We ran PBEsol on K4ZnBi2 (R-3m) and found that its V/N is 43.7 Å3/atom. Experiment gives K4ZnBi2 (C2221) a volume of 40.82 Å³/atom (293 K, diffraction).
When TiRhCuSn (F-43m) is calculated with BEEF-vdW, the lowest zone-center optical phonon frequency (negative if imaginary) is 108.9 cm^-1.